First-principles data

crystal	symmetry	system	theory	result	measured
FeTi6S12	C2/m, #12	-	r²SCAN	shear modulus G 40.2 GPa; E 96.5 GPa; Poisson ratio (ν) 0.20; theoretical density 3.43 g cm⁻³; bulk modulus B 49.6 GPa; universal anisotropy index A^U 1.1	-
CsSrSmBr6	P-31c, #163	-	r²SCAN+rVV10	splitting of the top two valence bands 0.00 eV	-
Sr5Ni2Sb	I4/mcm, #140	-	r²SCAN	plasma energy 1.98 eV; RMS Fermi velocity 2.66 ×10⁵ m/s; product of electrical resistivity ρ and carrier mean free path λ 36.5 ×10⁻¹⁶ Ω m²; ħω_p,min 1.54 eV; maximum plasma frequency 2.16 eV; figure of merit ρλ along the optimal transport axis 30.5 ×10⁻¹⁶ Ω m²	-
Sr2CrO4	P2_1/c, #14	-	HSE	computed VBM–CBM gap 3.6 eV	Sr2CrO4 (I4/mmm): band gap 0.3 eV (film, in-plane optical conductivity)
Na2YCl5	Cmcm, #63	-	r²SCAN+rVV10	cell volume per atom 29 Å3/atom	-
Ti5TaRu4	P4/mmm, #123	-	r²SCAN	⟨V_Bader⟩(Ti) 9.6 Å^3; ⟨V_Bader⟩(Ta) 22.1 Å^3; ⟨V_Bader⟩(Ru) 20.0 Å^3	-
Ba4CuAu3	Pmm2, #25	-	r²SCAN	elastic modulus c11 48.0 GPa; elastic modulus c12 26.6 GPa; elastic modulus c13 19.4 GPa; elastic modulus c22 46.6 GPa; elastic modulus c23 22.8 GPa; elastic modulus c33 35.5 GPa	-
Rb2TlYF6	P2_1/c, #14	-	r²SCAN	closest Y–F contact distance 2.17 Å; closest Tl–F contact distance 2.70 Å; closest Rb–F contact distance 2.79 Å	-
Ru2TiIn	P4/mmm, #123	99Ru Mössbauer spectrum	r²SCAN	isomer shift at Ru nuclei with respect to a metallic Ru absorber -0.36 mm/s; quadrupole coupling eQV_zz at the Ru site -0.18 mm/s; electric field gradient Vzz at Ru -2.34 ×10²¹ V/m²; electric field gradient asymmetry η at the ruthenium nucleus 0.00	-
Sr2LaWO6	C2/m	-	r²SCAN+U	E_f -3.0 eV/atom	-
BaThBr6	Pmma	-	r²SCAN+rVV10	elastic modulus c11 66.3 GPa; elastic modulus c12 26.8 GPa; elastic modulus c13 13.6 GPa; elastic modulus c22 57.0 GPa; elastic modulus c23 25.6 GPa; elastic modulus c33 33.2 GPa	-
YPdAuSn	F-43m, #216	-	r²SCAN	shear modulus G 16.8 GPa; E 47.8 GPa; Poisson ratio (ν) 0.43; theoretical density 10.5 g cm⁻³; bulk modulus B 108 GPa; universal anisotropy index A^U 3.0	-
ScHfZr2O	P4/mmm, #123	-	r²SCAN	unscreened Drude plasma energy 4.10 eV; minimum Drude plasma frequency over polarization directions 3.77 eV; lowest plasmon energy 8.47 eV; −ε′/ε″ (633 nm) 0.08; solar absorptance at zero transmittance 40 %; luminous transmittance of a 10 nm thick film 20 %	-
LaCu3Zn2	Cmmm, #65	-	r²SCAN	shortest Cu–Cu bond length 2.54 Å; closest Cu–Zn contact distance 2.59 Å; closest La–Cu contact distance 3.01 Å	-
CrF6	R-3, #148	-	r²SCAN+rVV10	closest Cr–F contact distance 1.73 Å	-
InCrSeF2	P4/mmm, #123	-	r²SCAN	absorptive part of the interband relative permittivity at 3 eV 2.9; absorptive part of the interband relative permittivity at 5 eV 2.3	-
Pd5Sb	C2/m, #12	-	r²SCAN	Re εr at 633 nm wavelength -9.8; ε2 at 633 nm 20	-
HfNi5Ge	P4/mmm	-	r²SCAN	spectral width of the hyperbolic regime 0.00 eV; average interband ε₂ between 800 and 2500 nm 30	-
PdIn	Cmcm, #63	-	r²SCAN	Pd 4d projected DOS at the Fermi level (states/eV per Pd atom) 0.19; In 5s projected DOS at the Fermi level (states/eV per In atom) 0.087; In 5p projected DOS at the Fermi level (states/eV per In atom) 0.32	-
BaPt3In4	P4/mmm, #123	-	r²SCAN	shear modulus G 25.4 GPa; E 69.7 GPa; Poisson ratio (ν) 0.37; theoretical density 10.5 g cm⁻³; bulk modulus B 89.8 GPa; universal anisotropy index A^U 0.20	-
Hf5RuZn4	P4/mmm	-	r²SCAN	Hf 5d projected DOS at the Fermi level (states/eV per Hf atom) 0.42; Ru 4d projected DOS at the Fermi level (states/eV per Ru atom) 0.26; Zn 3d projected DOS at the Fermi level (states/eV per Zn atom) 0.008	-
C8H4N2O2	P2_1/c, #14	-	r²SCAN+rVV10	elastic modulus c11 42.3 GPa; elastic modulus c12 12.0 GPa; elastic modulus c13 18.2 GPa; elastic modulus c22 20.1 GPa; elastic modulus c23 6.3 GPa; elastic modulus c33 32.4 GPa	-
CsNaAg2Se2	P-3m1, #164	-	r²SCAN+rVV10	E_f -0.8 eV/atom	-
Ti4GeN3	P63/mmc	-	r²SCAN	mean Bader charge on titanium atoms 1.66 e; mean Bader charge on germanium atoms -1.07 e; mean Bader charge on nitrogen atoms -1.85 e	-